r²SCAN run on CoNi4H (No. 10) finished: ΔEf = 0.03 eV atom⁻¹
r²SCAN run on CsCl-type YbCd finished: ΔEf = -0.41 eV atom⁻¹
PBEsol run on RbY3Te4 (No. 194) finished: ΔEf = -1.39 eV atom⁻¹
r²SCAN run on Mn2Al (No. 139) finished: ΔEf = -0.19 eV atom⁻¹
r²SCAN run on Y4SbTe3 (No. 166) finished: ΔEf = -1.52 eV atom⁻¹
r²SCAN run on α-Sr2VO4 (No. 139) finished: ΔEf = -3.04 eV atom⁻¹
r²SCAN run on SrAl9ZrO15(BO3) (P63/m) finished: ΔEf = -3.32 eV atom⁻¹
r²SCAN run on Sc3ZnC (No. 221) finished: ΔEf = -0.52 eV atom⁻¹
PBEsol run on ZrNbN (No. 129) finished: ΔEf = -1.24 eV atom⁻¹
r²SCAN run on Hg2SnSiAs4 (No. 82) finished: ΔEf = -0.04 eV atom⁻¹
r2SCAN+rVV10 run on GaAl3Sb4 (No. 215) finished: ΔEf = -0.23 eV atom⁻¹
r²SCAN run on Dy6IrSe5 (C2/m) finished: ΔEf = -1.90 eV atom⁻¹
r2SCAN+rVV10 run on Ca2Pd3 (No. 166) finished: ΔEf = -0.49 eV atom⁻¹
r²SCAN run on L12 YPd3 (Pm-3m) finished: ΔEf = -0.88 eV atom⁻¹; vs measured: formation enthalpy = -316 kJ/mol, or -0.819 eV per atom (give or take 0.067, by direct synthesis calorimetry)
r2SCAN+D4 run on Sb3AsTe6 (R3m) finished: ΔEf = -0.09 eV atom⁻¹
HSE06 run on Cu2InAlO4 (No. 164) finished: ΔEf = -1.59 eV atom⁻¹
r2SCAN+rVV10 run on CrReO4 (No. 12) finished: ΔEf = -2.07 eV atom⁻¹
r²SCAN run on Ni7InAs2 (No. 139) finished: ΔEf = -0.17 eV atom⁻¹
r2SCAN+rVV10 run on baddeleyite-type NbON (No. 14) finished: ΔEf = -2.05 eV atom⁻¹
PBEsol run on La4Al3O10 (I4/mmm) finished: ΔEf = -3.32 eV atom⁻¹
HSE06 run on Ba5OS4 (No. 166) finished: ΔEf = -2.31 eV atom⁻¹
r²SCAN run on 2H-SiC (P63mc) finished: ΔEf = -0.29 eV atom⁻¹; vs measured: SiC (cubic, beta, F-43m): formation enthalpy = -65.3 kJ/mol, or -0.338 eV/atom (298.15 K)
HSEsol run on Ba2OTe (No. 129) finished: ΔEf = -2.40 eV atom⁻¹
r²SCAN run on Dy4MgS7 (No. 8) finished: ΔEf = -2.27 eV atom⁻¹